DFT results

formula & symmetry & system & theory & remark & result & experiment \\
\hline
Mo2Si3 & I4/mmm & - & r2SCAN+rVV10 & - & solar absorptance αs (flat surface) 44 %; plasmonic figure of merit −ε′/ε″ at 1550 nm 0.66; reflectance (1550 nm) 79 %; reflectance difference between polarizations at 1550 nm 7 points & - \\
HfZr2N3 & R-3m & - & PBEsol & - & line resistivity at 8 nm linewidth and 300 K (square cross-section) 20.4 micro-ohm cm & - \\
LaGeSi & P-6m2 & - & r²SCAN & - & total magnetic moment per atom 0.0 Bohr magnetons per atom & - \\
KTlF2 (potassium thallium fluoride) & P4mm & - & r²SCAN & - & wavenumber of the softest optical phonon 48 1/cm; width of the negative-permittivity region between 30 and 330 cm⁻¹ 140 1/cm & - \\
K3BAs2 & C2/c & - & r2SCAN+rVV10 & - & cell volume per atom 32 Å³ per atom & - \\
MnCoRuGe (manganese cobalt ruthenium germanide) & F-43m & - & r²SCAN & the magnetic order is undecided & maximum local moment m_max 3.45 μ_B; saturation magnetization 0.00 T; unsigned degree of spin polarisation at EF 0.0 %; magnetic energy difference ΔE = E_other − EFM (lowest-energy other order) -2 meV per magnetic atom & MnCoRuGe (alloy, Fm-3m): saturation moment per atom = 1.025 μB (5 K, VSM magnetisation isotherm up to 40 kOe) \\
KCu2S2 (potassium copper sulfide) & P-3m1 & - & r2SCAN, from the Fermi surface & - & mean free-carrier plasma frequency ωpl 2.50 eV & - \\
Ni-Cu-Zn compound Ni3CuZn4 & I4/mmm & - & r²SCAN & - & total magnetic moment per atom 0.0 Bohr magnetons per atom & - \\
Cs3Au3Sb2 (cesium gold antimonide) & R-3m & temperature: 600, carriers: holes, doping: 19 & AMSET in r2SCAN with spin-orbit coupling & - & thermoelectric power from AMSET for 10¹⁹ holes/cm³ at 600 K 491 μV K⁻¹ & - \\
BaCu2P2 & I4/mmm & - & r2SCAN+rVV10 & - & crystal density 5.72 g/cc; energy above the lowest-energy combination of other phases 22 meV per atom; crystal binding energy relative to isolated atoms 4.17 eV atom⁻¹; DOS at EF 0.50 per eV per atom & - \\
Ca2PCl & R-3m & - & DD-r2SCANH & - & theoretical band-gap energy 2.8 eV & - \\
K-Ga-Sn compound K3Ga8Sn & I-4m2 & - & r²SCAN & - & heat of formation -0.2 eV atom⁻¹ & - \\
PtAsS & P213 & - & r²SCAN & - & solar absorptance αs (flat surface) 54 %; visible light transmittance of a film 200 nm thick 0.0 % & - \\
Sc2AuGeTe5 & P2/m & without spin polarization & r2SCAN+rVV10 & - & theoretical band-gap energy 0.5 eV & - \\
Na2OHBr & P21/m & - & HSE06 & - & theoretical smallest direct gap 4.97 eV & - \\
Ra2TiSnO6 & P63mc & - & r²SCAN & - & cell volume per atom 15 Å³ per atom & - \\